crystal & symmetry & case & method & remark & result & measured \\
\hline
WNbNaO$_{6}$ & No. 113 & (001) plane strained biaxially by +0.5% & HSE06 & - & lattice constant a 4.762 Å; lattice constant c 9.928 Å; density 5.839 g/cm³; mean distance to the nearest neighbour 1.907 Å; shortest distance from Nb to its first shell of neighbours 1.887 Å; longest distance from Nb to its first shell of neighbours 2.058 Å & - \\
SnMn$_{2}$YSi & No. 107 & uniaxial strain ∥ [110]: -1% & PBEsol & - & lattice constant a 3.918 Å; lattice constant c 11.26 Å; density 6.642 g/cm³; mean distance to the nearest neighbour 2.516 Å; shortest distance from Si to its first shell of neighbours 2.332 Å; longest distance from Si to its first shell of neighbours 2.332 Å & - \\
Zr$_{2}$GeC MAX phase & No. 194 & (0001) plane strained biaxially by +1.5% & r2SCAN & - & lattice constant a 3.392 Å; lattice constant c 13.55 Å; density 6.570 g/cm³; mean distance to the nearest neighbour 2.469 Å; shortest distance from C to its first shell of neighbours 2.329 Å; longest distance from C to its first shell of neighbours 2.329 Å & - \\
PdYbAs & No. 189 & P = 2 GPa & r2SCAN & doubtful: the pseudopotential, basis or grid may have caused an error & lattice constant a 6.785 Å; lattice constant c 4.169 Å; density 10.62 g/cm³; mean distance to the nearest neighbour 2.713 Å; shortest distance from Pd to its first shell of neighbours 2.633 Å; longest distance from Pd to its first shell of neighbours 3.248 Å & PdYbAs (hexagonal ZrNiAl-type, P-62m) at ambient pressure: a = 7.002, c = 3.914 Å (300 K, powder neutron diffraction) \\
CH$_{5}$NO$_{2}$ & No. 7 & P = 4 GPa & HSE06+D3 & - & lattice constant a 3.386 Å; lattice constant b 4.461 Å; lattice constant c 8.752 Å; density 1.585 g/cm³; mean distance to the nearest neighbour 1.096 Å; shortest distance from C to its first shell of neighbours 1.101 Å & CH5NO2 (Pc): a = 3.775, b = 4.674, c = 9.095 Å (single crystal, 200 K, single-crystal X-ray diffraction, on the paper's own axes) \\
BiCuSr & No. 187 & - & r2SCAN & - & lattice constant a 4.579 Å; lattice constant c 4.639 Å; density 7.100 g/cm³; mean distance to the nearest neighbour 2.935 Å & - \\
Mn$_{2}$CaP$_{2}$ & No. 139 & (001) plane strained biaxially by -1% & PBEsol & - & lattice constant a 3.773 Å; lattice constant c 10.00 Å; density 4.941 g/cm³; mean distance to the nearest neighbour 2.375 Å; shortest distance from Ca to its first shell of neighbours 2.979 Å; longest distance from Ca to its first shell of neighbours 3.133 Å & - \\
Rh$_{4}$Cr & No. 87 & - & r2SCAN & - & lattice constant a 5.996 Å; lattice constant c 3.812 Å; density 11.24 g/cm³; mean distance to the nearest neighbour 2.673 Å & - \\
ordered MoS$_{0.75}$Se$_{0.25}$Te & No. 156 & - & r2SCAN+rVV10 & - & lattice constant a 3.365 Å; lattice constant c 26.83 Å; density 6.752 g/cm³; mean distance to the nearest neighbour 2.581 Å & - \\
C8H16N2O8S2 & P-1 & at 3 GPa & HSE06+D3 & - & lattice constant a 5.124 Å; lattice constant b 6.214 Å; lattice constant c 9.942 Å; density 1.881 g/cm³; mean distance to the nearest neighbour 1.140 Å; shortest distance from H to its first shell of neighbours 1.023 Å & C8H16N2O8S2 (P-1): a = 5.254, b = 6.59, c = 10.342 Å (single crystal, 125 K, single-crystal X-ray diffraction, on the paper's own axes) \\
C$_{2}$H$_{3}$N (ethanenitrile) & No. 14 & P = 3 GPa & r2SCAN+D3(BJ) & - & lattice constant a 3.620 Å; lattice constant b 7.600 Å; lattice constant c 7.270 Å; density 1.373 g/cm³; mean distance to the nearest neighbour 1.110 Å; shortest distance from C to its first shell of neighbours 1.087 Å & C2H3N (P21/c): a = 4.102, b = 8.244, c = 7.97 Å (single crystal, 201 K, single-crystal X-ray diffraction, on the paper's own axes) \\
InCdRbI$_{4}$Br$_{2}$ & No. 5 & (001) plane strained biaxially by -0.75% & HSE06 & - & lattice constant a 7.268 Å; lattice constant b 13.08 Å; lattice constant c 8.172 Å; density 4.202 g/cm³; mean distance to the nearest neighbour 2.895 Å; shortest distance from I to its first shell of neighbours 2.911 Å & - \\
WTiO$_{5}$ & No. 38 & - & r2SCAN & - & lattice constant a 3.762 Å; lattice constant b 3.803 Å; lattice constant c 12.72 Å; density 5.689 g/cm³; mean distance to the nearest neighbour 1.882 Å; shortest distance from Ti to its first shell of neighbours 1.881 Å & - \\
C$_{7}$H$_{7}$IN$_{2}$Te & No. 2 & P = 2 GPa & HSE06+D3 & - & lattice constant a 5.657 Å; lattice constant b 9.117 Å; lattice constant c 8.783 Å; density 2.853 g/cm³; mean distance to the nearest neighbour 1.221 Å; mean distance from the Te site to its first shell of neighbours 2.081 Å & - \\
Zn$_{5}$MgSe$_{2}$Te$_{4}$ & No. 156 & uniaxial strain ∥ [1$\bar{1}$00]: +0.75% & HSE06 & - & lattice constant a 4.286 Å; lattice constant c 21.08 Å; density 5.075 g/cm³; mean distance to the nearest neighbour 2.584 Å; shortest distance from Te to its first shell of neighbours 2.635 Å; longest distance from Te to its first shell of neighbours 2.795 Å & - \\
CoPb$_{2}$TeO$_{6}$ & No. 148 & uniaxial strain ∥ [0001]: +1.2% & HSE06 & - & lattice constant a 5.675 Å; lattice constant c 13.91 Å; density 8.951 g/cm³; mean distance to the nearest neighbour 2.074 Å; shortest distance from Te to its first shell of neighbours 1.922 Å; longest distance from Te to its first shell of neighbours 1.922 Å & unstrained CoPb2TeO6 (cubic, Fm-3m): density 8.994 g/cm³ (single crystal, X-ray density from cell); unstrained CoPb2TeO6 (rhombohedral ordered double perovskite, R-3): a = 5.678 Å (295 K, hexagonal setting, X-ray powder diffraction) \\
Cu$_{2}$LuLaO$_{6}$ & No. 155 & P = 12 GPa & r2SCAN & - & lattice constant a 5.355 Å; lattice constant c 12.56 Å; density 8.574 g/cm³; mean distance to the nearest neighbour 1.983 Å; shortest distance from Cu to its first shell of neighbours 1.897 Å; longest distance from Cu to its first shell of neighbours 1.922 Å & - \\
V3ZnN2 & P63/mmc & - & r2SCAN & - & lattice constant a 2.859 Å; lattice constant c 17.93 Å; density 6.442 g/cm³; mean distance to the nearest neighbour 2.114 Å & - \\
MnPd11 & Immm & spins alternating (001) planes & PBEsol & - & lattice constant a 3.856 Å; lattice constant b 7.737 Å; lattice constant c 11.63 Å; density 11.72 g/cm³; mean distance to the nearest neighbour 2.709 Å & - \\
ordered Sb$_{2}$S$_{0.5}$Se$_{0.5}$Te$_{2}$ & No. 8 & - & r2SCAN+D3(BJ) & - & lattice constant a 20.11 Å; lattice constant b 4.178 Å; lattice constant c 7.241 Å; density 6.097 g/cm³; mean distance to the nearest neighbour 2.868 Å; β of the conventional cell 97.11 ° & - \\
Li$_{2}$RbBrCl$_{2}$ & No. 71 & - & HSE06 & - & lattice constant a 4.236 Å; lattice constant b 5.404 Å; lattice constant c 13.02 Å; density 2.787 g/cm³; mean distance to the nearest neighbour 2.613 Å; shortest distance from Rb to its first shell of neighbours 3.433 Å & - \\
GeC (germanium carbide) & No. 194 & uniaxial strain ∥ [0001]: -1.2% & r2SCAN+rVV10 & - & lattice constant a 3.215 Å; density 4.411 g/cm³; mean distance to the nearest neighbour 1.856 Å; shortest distance from C to its first shell of neighbours 1.856 Å; longest distance from C to its first shell of neighbours 1.856 Å; mean transverse strain 0.002 % & - \\
CsPbInCl6 & P312 & -1.5% biaxial strain in the (0001) plane & HSE06 & - & lattice constant a 7.103 Å; lattice constant c 7.697 Å; density 3.296 g/cm³; mean distance to the nearest neighbour 2.683 Å; shortest distance from Cl to its first shell of neighbours 2.534 Å; longest distance from Cl to its first shell of neighbours 2.534 Å & - \\
C$_{6}$H$_{8}$Cl$_{2}$N$_{2}$Pd & No. 13 & - & r2SCAN+rVV10 & - & lattice constant a 6.910 Å; lattice constant b 10.36 Å; lattice constant c 6.579 Å; density 2.242 g/cm³; mean distance to the nearest neighbour 1.277 Å; β of the conventional cell 116.1 ° & a = 7.073, b = 10.408, c = 6.702 Å (single crystal, 296 K, single-crystal X-ray diffraction, on the paper's own axes) \\